Calculated properties

| Compound | Symmetry | System | Functional | Remark | Result | measured |
|---|---|---|---|---|---|---|
| Ni₃PtRu₄ | P4/mmm, tetragonal | - | PBE | - | computed E_gap 0.00 eV | - |
| Cl₆Mg₂Zn | C2/m, monoclinic | at the lattice parameters of Mg₂CdCl₆ | PBE+D3(BJ) | without LO-TO splitting | highest phonon wavenumber at q = 0 (without LO–TO splitting) 345 cm^-1 | - |
| Sn2SiGeO8 | Immm | -0.75% biaxial strain in the (001) plane | PBEsol | - | effective mass of electrons 0.24 m_e | - |
| ZrTiSe4 | P2/m | -1.5% biaxial strain in the (100) plane | LDA | - | average volume per atom 21.4 Å³ per atom | unstrained ZrTiSe4 (P2/m): volume 23.13 Å³/atom (diffraction) |
| AlCl₂CrO₂ | Pmm2, orthorhombic | - | PBE | - | maximum atom-resolved spin moment 2.371 μB | - |
| lonsdaleite Si | - | - | LAK | - | average volume per atom 20.4 Å³ per atom | Si (Fd-3m): volume 20.02 Å³/atom (300 K, diffraction) |
| Ba2SnTiO6 | Fm-3m | -3% uniaxial strain along [110] | rigid-ion Morse (force field) | - | average volume per atom 13.2 Å³ per atom | - |
| Ga₂SeTe₃Tl₂ | Fmm2, orthorhombic | -1.5% strain applied along the [100] axis | PBEsol | - | energy relative to the unstrained structure 1.357 meV/atom; uniaxial stress (+ tensile, − compressive) -0.982 GPa | - |
| MnPb₂S₃ | C2/m, monoclinic | - | PBEsol | - | average volume per atom 22.2 Å³ per atom | - |
| EuPdCdCu | F-43m | - | LDA (VWN) | doubtful | electronic density of states near the Fermi level (within about 0.2 eV) 1.126 states/eV per atom; spin polarization near the Fermi level 67.09 % | - |
| Al₂LuO₆Sc | P4/mmm, tetragonal | - | PBE | - | ΔEf -2.97 eV/atom | - |
| AlPbRh₄Zr₂ | R-3m, rhombohedral | - | PET-OMAD-S (machine-learned potential) | - | C44 20.11 GPa; Poisson's ratio from the Hill-averaged bulk and shear moduli 0.417; isotropic aggregate VP 4.291 km/s; shear sound speed (polycrystalline) 1.623 km/s; Debye characteristic temperature from elastic data 215.5 K | - |
| Ag₂I₃Tl | Cmcm, orthorhombic | - | PBEsol | - | average volume per atom 34.8 Å³ per atom | - |
| SiSn | P6₃/mmc, hexagonal | - | PBE | doubtful: it includes the strain energy of another functional's geometry | relative energy E_rel (reference: P3m1 structure) 227.0 meV/atom | - |
| HfO₈Ti₃ | C2/m, monoclinic | -0.8% strain applied along the [001] axis | RPBE | - | computed direct band gap 1.917 eV | - |
| CuMgN | F-43m, cubic | - | LAK | - | average volume per atom 11.3 Å³ per atom | - |
| TiSiO4 | Cmmm | - | PBEsol | doubtful | direction-averaged optical dielectric constant 5.738; static refractive index n(0) averaged over directions 2.396 | - |
| BrFTl₂ | P4/mmm, tetragonal | - | SevenNet-0 (machine-learned potential) | - | ΔEf -1.22 eV/atom | - |
| P2CO5 | Imm2 | - | r2SCAN | - | electronic density of states near the Fermi level (within about 0.2 eV) 0.175 states/eV per atom | - |
| SnSiO4 | P21 | +3% biaxial strain in the (001) plane, other dimensions held | PBEsol | - | effective mass of electrons 0.61 m_e | - |
| Ca₂CrHfO₆ | Pm, monoclinic | - | PBE+U | - | net magnetic moment μ 0.20 μB/atom | - |
| AsBrNNa | R3m, rhombohedral | - | PET-MAD-S 1.6 (machine-learned potential) | - | lowest Γ-point phonon frequency excluding acoustic modes (imaginary reported as negative) 59.41 cm^-1 | - |
| KLaTi2O6 | Amm2 | - | PBE | - | ΔEf -3.07 eV/atom | - |
| PdTe2 | Pa-3 | - | HSE06 | doubtful: the step to a band edge, which was taken from another method's bands, may not hold here | computed E_gap 0.00 eV | PdTe2 (P-3m1): band gap 0 eV (a metal, no gap) |